Formula  Symmetry  System  Theory  Remark  Result  observed
orthorhombic KNaTa₂O₆  Amm2  at 10 GPa  PET-OMat-S (machine-learned potential)  -  atomic volume 12.2 Å^3/atom  -
tetragonal Mn₁₄FeCo  P4/mmm  -  vdW-DF2  -  net spin moment 0.03 μB/atom  -
Y2Ir4InGe3  P-4m2  -  r2SCAN+SOC  doubtful: it includes the strain energy of another functional's geometry  formation energy from the elements -0.74 eV per atom  -
trigonal CoPtRu₂Si₅  P3m1  -  PBEsol  doubtful: it relaxed to a cell whose proportions differ from the given one's by over 8%  atomic volume 14.4 Å^3/atom  -
rhombohedral CH₆F₆N₃As  R3̄m  at 6 GPa  r2SCAN+D3(BJ)  -  lowest optical-branch frequency at the BZ center (negative for an imaginary mode) 94.41 cm-1  -
tetragonal Rb₃OsS₄  I4/mmm  -  MACE-MPA-0 (machine-learned potential)  doubtful: it relaxed to a cell whose proportions differ from the given one's by over 8%  formation energy from the elements -0.53 eV per atom  -
tetragonal Mg₂ZnO₃  I4/mmm  -  mBJ  -  directionally averaged hole effective mass (harmonic mean) 0.996 m0  -
K3NaNb4O12  Im-3m  -3.6% biaxial strain in the (111) plane, other dimensions held  PET-OMat-S (machine-learned potential)  -  E(ε) − E(0) 46.09 meV/atom; direction-averaged in-plane stress σip (positive for tension) -16.81 GPa  -
monoclinic C₆H₆BFO₂  P2₁/c  +1% biaxial strain in the (010) plane  rVV10  -  E(ε) − E(0) 0.227 meV/atom; direction-averaged in-plane stress σip (positive for tension) 0.378 GPa  -
cubic Mn₂CoIn  F4̄3m  +3.6% biaxial strain in the (001) plane  WC  doubtful  orbital magnetic moment of the most magnetic element 0.022 μ_B; E(ε) − E(0) 13.54 meV/atom; direction-averaged in-plane stress σip (positive for tension) 3.896 GPa  -
monoclinic AgCu₇  P2/m  -  PBEsol  -  density of states within about 0.2 eV of the Fermi energy 0.278 states/eV per atom  -
cubic Ba₆SnO₈  Fm3̄m  +3% biaxial strain in the (001) plane, other dimensions held  HSE06  -  theoretical min. direct gap 2.789 eV; direction-averaged in-plane stress σip (positive for tension) 4.596 GPa  -
cubic HfOS  P2₁3  +1.5% uniaxial strain along [001]  r²SCAN  -  D_calc 8.164 g/cm3; mean distance to the closest neighbouring atom 2.238 Å; shortest center-to-vertex distance in the Hf coordination polyhedron 2.072 Å; longest Hf–X distance (X = first-shell neighbor) 2.082 Å; average Poisson strain -0.469 %  -
Sc5Bi4Se  Immm  -  MS0  doubtful: it includes the strain energy of another functional's geometry  formation energy from the elements -0.94 eV per atom  -
monoclinic TlTeS  P2₁/c  -  PBEsol+D3(BJ)  doubtful: it includes the strain energy of another functional's geometry  formation energy from the elements -0.07 eV per atom  -
bcc Sn  -  at 4.5 GPa  PBEsol  -  theoretical energy gap 0.00 eV  Sn (α (gray tin)) at ambient pressure: band gap = 0.0 eV
tetragonal Al₃Mo₂Cu  P4/mmm  -1% biaxial strain in the (001) plane  r²SCAN  -  unit-cell parameter a 3.249 Å; c-axis length 8.301 Å; D_calc 6.375 g/cm3; mean distance to the closest neighbouring atom 2.628 Å; shortest center-to-vertex distance in the Mo coordination polyhedron 2.531 Å; longest Mo–X distance (X = first-shell neighbor) 2.885 Å  -
rhombohedral KRhSe₂  R3̄m  -  PBEsol  -  shear modulus (VRH average) 30.60 GPa; E_Hill 78.06 GPa; elastic stiffness constant C11 128.5 GPa; elastic stiffness constant C12 39.76 GPa; elastic stiffness constant C13 36.00 GPa  -
Cu3Au-type Ni₃In  -  spins alternating (111) planes  PBEsol  -  net spin moment 0.00 μB/atom  -
tetragonal Ga₄P₃Bi  I4̄2m  -  HSE06  -  theoretical min. direct gap 1.293 eV; median energy of optical transitions 4.575 eV  -
orthorhombic URh₂Ga₂  Fmmm  -  MACE-MPA-0 (machine-learned potential)  -  Debye temperature from elastic constants 193.5 K  -
orthorhombic Ga₄PAsSb₂  Amm2  at 1 GPa  TASK  -  theoretical min. direct gap 0.894 eV  -
KTlCdSnTe4  I222  -  revTPSS  -  directionally averaged hole effective mass (harmonic mean) 0.628 m0  -
tetragonal Mo₂FeB₂  P4/mbm  +1.6% biaxial strain in the (110) plane  PBEsol  -  atomic volume 10.4 Å^3/atom  unstrained Mo2FeB2 (P4/mbm): volume = 10.60 Å³/atom (diffraction)